{"compound": "ScWN3", "space_group": "#40", "method": "r²SCAN", "remark": "without LO-TO splitting", "highest phonon wavenumber at q = 0 (without LO–TO splitting) [1/cm]": 943}
{"compound": "M'-YTaO4", "space_group": "#13", "system": "+1% biaxial strain parallel to (100)", "experiment": "YTaO4 (P2/c): optical gap 5.1 eV (at an unstated temperature, from absorption and luminescence, on a powder)", "method": "HSE", "computed energy gap [eV]": 5.71}
{"compound": "CsN3", "space_group": "#123", "experiment": "CsN3 (I4/mcm): bulk modulus 18 GPa", "method": "SevenNet-l3i5+D3(BJ) (machine-learned potential)", "K0 [GPa]": 17}
{"compound": "PbB2GeO6", "space_group": "#148", "method": "vdW-DF2", "lowest ω_opt(Γ) (< 0 if imaginary) [1/cm]": 93.17}